Simulation summary

When rhombohedral CsF6Ta (R-3m, no. 166) is calculated with r2SCAN, the shear modulus G is 5 GPa and the Young modulus is 13 GPa.
When tetragonal Ba2Ca2CsH5S4Sr2 (I4/mmm, no. 139) is calculated with r2SCAN, the mean atomic volume is 23.6 Å³/atom.
When the (001) surface of orthorhombic BeTa (Cmcm, no. 63) is calculated with r2SCAN, the E_surf is 3.06 J/m².
When c-AsB is calculated with r2SCAN, the mean atomic volume is 13.7 Å³/atom. Experiment gives it a volume of 13.63 Å³/atom (diffraction).
We ran r2SCAN on rhombohedral Hf2Li6N8SrZr2 (R-3m, no. 166) and found that its shear modulus G is 124 GPa and its Young modulus is 291 GPa.
We ran r2SCAN on the (112) surface of MgAl2O4 (I41/amd) and found that its E_surf is 1.85 J/m². When MgAl2O4 (spinel, Fd-3m) is measured, the mean surface energy is 1.8 J/m² (surface enthalpy, average over faces, derived indirectly, oxide melt solution calorimetry).
When interstitial He in Hf2TaAlC2 (P63/mmc) is calculated with r2SCAN (remark: in a cell of 36 atoms), the binding energy for single-He insertion is -1.72 eV and the relaxation volume of one He interstitial is 3.8 Å^3.
We ran RPBE on the (102) surface of orthorhombic CuNiSb2 (Pmma, no. 51) and found that its CO adsorption energy (RPBE) is -0.82 eV.